SevenNet-l3i5 (machine-learned potential) predicts that ordered Cd0.5Mg0.5Se [#123] has a volume of 22.5 Å³ per atom.
PET-OMAD-S (machine-learned potential) predicts that AlB4N5 [#119] ((001)-plane biaxial strain: -2.25%) has a volume of 6.5 Å³ per atom.
MS-B86bl predicts that YTi2Rh3 [#123] has a volume of 16.6 Å³ per atom.
r²SCAN+rVV10 predicts that Pt2Pd [#139] has a volume of 15.1 Å³ per atom.
DFT-LDA predicts that AlSiP [#160] ((11-20)-plane biaxial strain: +1.5%) has a volume of 20.7 Å³ per atom.
PET-OMAD-S (machine-learned potential) gives TaW4 [#139] a volume of 16.0 Å³ per atom.
GGA-PBEsol predicts that silver arsenide [#59] has a volume of 17.1 Å³ per atom.
HSE gives cubic Laves phase TaCr2 (uniaxial strain ∥ [111]: -2%) a volume of 13.4 Å³ per atom. Experiment gives unstrained TaCr2 (P63/mmc) a volume of 14.11 Å³/atom (diffraction).
GGA-PBEsol predicts that Pd2CuAl3 [#164] has a volume of 13.7 Å³ per atom.
r²SCAN+D3(BJ) gives ZrSe2Cl2 [#2] a volume of 25.5 Å³ per atom.
DFT-LDA gives YZr2Cu [#99] a volume of 20.6 Å³ per atom.
r²SCAN gives zinc-blende beryllium selenide [#216] a volume of 17.2 Å³ per atom.
PET-OMAD-S+D3(BJ) (machine-learned potential) gives Cl3F [Cmc21] (at 6 GPa) a volume of 17.2 Å³ per atom.
GGA-PBEsol predicts that Zr4CdSiC2 [P-6m2] has a volume of 16.8 Å³ per atom.
SevenNet-l3i5 (machine-learned potential) gives CsKPdI2Cl2 [#10] a volume of 39.8 Å³ per atom.
r²SCAN predicts that AlB3N4 [#115] (at a pressure of 6 GPa) has a volume of 6.8 Å³ per atom.